| compound | symmetry | system | method | remark | top zone-centre optical mode [cm^-1] | expt. |
|---|---|---|---|---|---|---|
| trigonal barium silicide | P-3m1, #164 | -1.2% axial strain in the [0001] direction | PBEsol | without LO-TO splitting | 414 | BaSi2 (orthorhombic, Pnma): highest zone-centre phonon = 486 cm⁻¹ (film, Raman microscopy) |